Calculated properties

Ba2TiSnO6 (space group #99) by PBE → a 5.773 Å, lattice parameter c 4.198 Å, ρ 6.377 g/cm³, mean nearest-neighbour (NN) spacing 2.156 Å, minimum first-shell distance around Ti 1.814 Å, maximum first-shell bond length around titanium 1.998 Å
AlBN2 (space group #44), uniaxial strain ε = +0.8% along [010] by r²SCAN+D3(BJ) → a 2.667 Å, unit cell dimension b 25.34 Å, lattice parameter c 4.539 Å, ρ 2.849 g/cm³, mean nearest-neighbour (NN) spacing 1.622 Å, minimum first-shell distance around N 1.471 Å
IrAl (space group #156), -1% biaxial strain parallel to (0001) by PBE → a 2.834 Å, lattice parameter c 16.59 Å, ρ 12.62 g/cm³, mean nearest-neighbour (NN) spacing 2.564 Å, minimum first-shell distance around Ir 2.530 Å, maximum first-shell bond length around iridium 2.861 Å; vs observed: unstrained IrAl (Pm-3m): density = 13.709 g/cm³ (X-ray)
open-framework silicon (Si24) by PBEsol → a 3.826 Å, unit cell dimension b 10.70 Å, lattice parameter c 12.66 Å, ρ 2.161 g/cm³, mean nearest-neighbour (NN) spacing 2.340 Å, minimum distance from Si to any other atom 2.336 Å; vs observed: a = 3.818, b = 10.692, c = 12.637 Å (powder X-ray diffraction, on the paper's own axes), density = 2.163 g/cm³ (Si24)
ZnAuAlO4 (space group #160), at 16 GPa by PBEsol → a 3.243 Å, lattice parameter c 24.26 Å, ρ 7.967 g/cm³, mean nearest-neighbour (NN) spacing 1.904 Å, minimum first-shell distance around O 1.836 Å, maximum first-shell bond length around oxygen 2.095 Å
TaNb2P3 (space group Cm) by PBEsol → a 11.77 Å, unit cell dimension b 3.316 Å, lattice parameter c 9.941 Å, ρ 8.199 g/cm³, mean nearest-neighbour (NN) spacing 2.515 Å, conventional unit cell angle β 106.3 °
PbCdSSe (space group #160), +1% biaxial strain parallel to (11-20) by PBEsol → a 4.096 Å, lattice parameter c 20.12 Å, ρ 7.412 g/cm³, mean nearest-neighbour (NN) spacing 2.811 Å, minimum first-shell distance around Se 2.834 Å, maximum first-shell bond length around selenium 3.021 Å
CdZn3SeTe3 (space group #156), at 3 GPa by r2SCAN → a 4.223 Å, lattice parameter c 14.06 Å, ρ 5.890 g/cm³, mean nearest-neighbour (NN) spacing 2.577 Å